Simulation summary

At the HSE06 level, triclinic Li2Ga2SeSTe2 (No. 1) shows an average volume per atom of 25.6 Å³ per atom.
According to PBEsol, tetragonal GaAl3N4 (No. 115) (+2% biaxial (100) strain at constant perpendicular cell length) has a computed min. direct gap of 2.933 eV. In the lab, Al0.75Ga0.25N (alloy, wurtzite, P63mc) shows a band gap of 5.25 eV (film, 300 K, deep-UV photoluminescence).
At the r²SCAN level, trigonal BaSrSe2O8 (No. 164) shows a highest Γ-point phonon frequency of the simulation cell of 919.1 cm⁻¹.
According to M06-HF, trigonal Mg4CdZnO6 (No. 164) (-2.4% [0001] uniaxial strain, lateral dimensions fixed) has a computed band gap of 11.91 eV.
At the r²SCAN+rVV10 level, monoclinic MnPtNi2 (No. 12) shows a net magnetization of 1.35 Bohr magnetons per atom.
According to MACE-MPA-0 (machine-learned potential), orthorhombic La2CdSi (No. 47) (remark: doubtful: it relaxed to a cell whose proportions differ from the given one's by over 8%; without LO-TO splitting) has a highest Γ-point phonon frequency of 187 cm⁻¹.
At the HSE06 level, cubic Sc3Ga (No. 221) shows a computed band gap of 0.00 eV.
At the MS2 level, tetragonal W2B (tungsten hemiboride) (No. 140) (+1.5% biaxial (110) strain at constant perpendicular cell length) shows a N(E) within ~0.2 eV of EF of 0.578 states/eV per atom.
According to r²SCAN, rhombohedral Ba2SrLu4O9 (No. 146) has a static dielectric constant κ of 22.0.
At the vdW-DF-cx level, rhombohedral CoI3 (No. 148) (remark: without LO-TO splitting) shows a highest Γ-point phonon frequency of 243 cm⁻¹.
At the PBEsol level, Sc3CuGaAl2Ge2 (Amm2) (remark: without LO-TO splitting) shows a highest Γ-point phonon frequency of 341 cm⁻¹.
According to PET-OMAD-S (machine-learned potential), orthorhombic In6PAs5 (No. 21) has a bulk modulus B0 of 55 GPa.